Calculated properties

At the DFT-LDA level, PbZn4SeTe4 [#139] shows an electronic DOS in a window of about ±0.2 eV centered on the Fermi energy of 0.427 states/eV per atom.
According to hybrid DFT (HSE06), ScTaP2 (scandium tantalum phosphide) [#166] (lattice parameters set to ScZrP2 values) has an electronic DOS in a window of about ±0.2 eV centered on the Fermi energy of 0.329 states/eV per atom and an average v_F of 5.801 10⁵ m/s.
According to DFT-LDA, intermetallic TaMoRhPt [#47] has an electronic DOS in a window of about ±0.2 eV centered on the Fermi energy of 0.527 states/eV per atom and an average v_F of 6.045 10⁵ m/s.
At the DFT (PBEsol) level, LaAlSi2 (lanthanum aluminum silicide) [#164] shows an electronic DOS in a window of about ±0.2 eV centered on the Fermi energy of 0.310 states/eV per atom.
According to TM, ScCo3B2 [P6/mmm] (+3% uniaxial strain along [11-20]) has an electronic DOS in a window of about ±0.2 eV centered on the Fermi energy of 0.539 states/eV per atom, an energy relative to the unstrained structure of 7.948 meV atom⁻¹ and a uniaxial stress (tension positive) of 8.415 GPa.
According to rev-vdW-DF2, NbSi (niobium silicide) [#63] has an electronic DOS in a window of about ±0.2 eV centered on the Fermi energy of 0.552 states/eV per atom and an average v_F of 5.113 10⁵ m/s.
According to DFT (r2SCAN), Y2Pd2PBiO2 [#99] has an electronic DOS in a window of about ±0.2 eV centered on the Fermi energy of 0.701 states/eV per atom.
At the DFT (PBEsol) level, Sn6SiC [#156] (+1.5% equibiaxial strain in (0001)) shows an electronic DOS in a window of about ±0.2 eV centered on the Fermi energy of 0.308 states/eV per atom, an energy relative to the unstrained structure of 3.656 meV atom⁻¹ and an avg. in-plane stress (+ = tension) of 1.369 GPa.
According to optB88-vdW, YTaSb (yttrium tantalum antimonide) [#129] (lattice parameters set to YHfSb values) has an electronic DOS in a window of about ±0.2 eV centered on the Fermi energy of 0.694 states/eV per atom.
According to DFT (r2SCAN), inverse Heusler Mn2RuSn [F-43m] (on the lattice of Mn2FeSn) has an electronic DOS in a window of about ±0.2 eV centered on the Fermi energy of 0.389 states/eV per atom, an average v_F of 4.312 10⁵ m/s, a spin polarization near the Fermi level of 31.93 % and a maximum site-projected spin moment of 3.939 μB.
According to DFT-LDA, LuAl2Si2 (lutetium aluminum silicide) [#164] has an electronic DOS in a window of about ±0.2 eV centered on the Fermi energy of 0.311 states/eV per atom.
According to WC, intermetallic TiGa2Al [#119] has an electronic DOS in a window of about ±0.2 eV centered on the Fermi energy of 0.373 states/eV per atom and an average v_F of 5.379 10⁵ m/s.
According to DFT (PBEsol), intermetallic Li8Al [#139] (remark: doubtful) has an electronic DOS in a window of about ±0.2 eV centered on the Fermi energy of 0.404 states/eV per atom.
According to HISS, PbSnAs2 [I-42d] (on the lattice of CdSnAs2) has an electronic DOS in a window of about ±0.2 eV centered on the Fermi energy of 0.183 states/eV per atom.
At the DFT (r2SCAN) level, TiAlO3 (titanium aluminum oxide) [#148] (+1% (0001) biaxial strain, out-of-plane dimension fixed) shows an electronic DOS in a window of about ±0.2 eV centered on the Fermi energy of 0.400 states/eV per atom, a spin polarization near the Fermi level of 100 %, a maximum site-projected spin moment of 0.738 μB, an energy relative to the unstrained structure of 3.346 meV atom⁻¹ and an avg. in-plane stress (+ = tension) of 5.444 GPa.
According to DFT (PBEsol), In2Se (indium selenide) [#12] (lattice parameters set to In2Te values) has an electronic DOS in a window of about ±0.2 eV centered on the Fermi energy of 0.218 states/eV per atom.
According to DFT (r2SCAN), L12 Ni3Co [Pm-3m] (+2.4% biaxial strain in the (001) plane) (remark: doubtful: the cells may be in different spin or electronic states, so their differences needn't come from the stated change) has an electronic DOS in a window of about ±0.2 eV centered on the Fermi energy of 1.097 states/eV per atom, an average v_F of 2.850 10⁵ m/s, a spin polarization near the Fermi level of -75.30 %, a maximum site-projected spin moment of 2.058 μB, an energy relative to the unstrained structure of 1.340 meV atom⁻¹ and an avg. in-plane stress (+ = tension) of 2.007 GPa. When unstrained Ni3Co (alloy, Fm-3m) is measured, the ordered moment is 1.9 μB (for Co, neutron diffuse scattering).
At the DFT (PBEsol) level, ordered Sn2.5Ge0.5C2 [#8] shows an electronic DOS in a window of about ±0.2 eV centered on the Fermi energy of 0.097 states/eV per atom.
At the TM level, intermetallic HfGa2Al3 [#115] shows an electronic DOS in a window of about ±0.2 eV centered on the Fermi energy of 0.375 states/eV per atom.
At the MGGAC level, BeHgPb2As4 (beryllium mercury lead arsenide) [#121] (lattice parameters set to BeHgSn2As4 values) shows an electronic DOS in a window of about ±0.2 eV centered on the Fermi energy of 0.026 states/eV per atom.
According to hybrid DFT (HSE06), YPdAg4 [F-43m] (on the lattice of CaPdAg4) has an electronic DOS in a window of about ±0.2 eV centered on the Fermi energy of 0.601 states/eV per atom.
According to DFT (PBEsol), LaTaAsO [#129] has an electronic DOS in a window of about ±0.2 eV centered on the Fermi energy of 0.461 states/eV per atom, a G_VRH of 44.06 GPa, a Young's modulus (Voigt–Reuss–Hill average) of 116.1 GPa, a C11 of 157.2 GPa, a C12 of 131.9 GPa and a C13 of 66.15 GPa.
At the hybrid DFT (HSE06) level, La4O (lanthanum oxide) [#221] shows an electronic DOS in a window of about ±0.2 eV centered on the Fermi energy of 0.987 states/eV per atom.
According to PBEsol+SOC, Ni3NCl2I [#6] has an electronic DOS in a window of about ±0.2 eV centered on the Fermi energy of 0.508 states/eV per atom, a maximum site-projected spin moment of 0.803 μB and a largest magnitude of the atomic orbital moment μ_L of 0.078 μB.
At the vdW-DF3-opt1 level, VB2 (vanadium boride) [#166] (+0.8% uniaxial strain parallel to [0001]) shows an electronic DOS in a window of about ±0.2 eV centered on the Fermi energy of 0.202 states/eV per atom.
According to WC, MnGaSi [I4/mmm] (+2% biaxial strain in the (001) plane) has an electronic DOS in a window of about ±0.2 eV centered on the Fermi energy of 0.540 states/eV per atom.
According to r2SCAN+SOC, intermetallic LaAg3Al [#8] (remark: doubtful: it relaxed to a cell whose proportions differ from the given one's by over 8%) has an electronic DOS in a window of about ±0.2 eV centered on the Fermi energy of 0.495 states/eV per atom.
At the hybrid DFT (HSE06) level, intermetallic TiRh5 [#65] (pressure: 10 GPa) shows an electronic DOS in a window of about ±0.2 eV centered on the Fermi energy of 0.640 states/eV per atom.
According to WC, Ti2BTe [#166] (lattice parameters set to Hf2BTe values) has an electronic DOS in a window of about ±0.2 eV centered on the Fermi energy of 0.786 states/eV per atom and an average v_F of 2.811 10⁵ m/s.
According to DFT (PBEsol), ordered Mg0.6Zn0.4 [#164] has an electronic DOS in a window of about ±0.2 eV centered on the Fermi energy of 0.226 states/eV per atom, a G_VRH of 33.00 GPa, a Young's modulus (Voigt–Reuss–Hill average) of 80.70 GPa, a C11 of 85.72 GPa, a C12 of 34.69 GPa and a C13 of 19.95 GPa.
At the rev-vdW-DF2 level, intermetallic MoCu2 [#139] shows an electronic DOS in a window of about ±0.2 eV centered on the Fermi energy of 0.621 states/eV per atom and an average v_F of 5.461 10⁵ m/s.
According to hybrid DFT (HSE06), intermetallic HfIn [#11] (lattice parameters set to NbIn values) has an electronic DOS in a window of about ±0.2 eV centered on the Fermi energy of 0.630 states/eV per atom and an average v_F of 3.792 10⁵ m/s.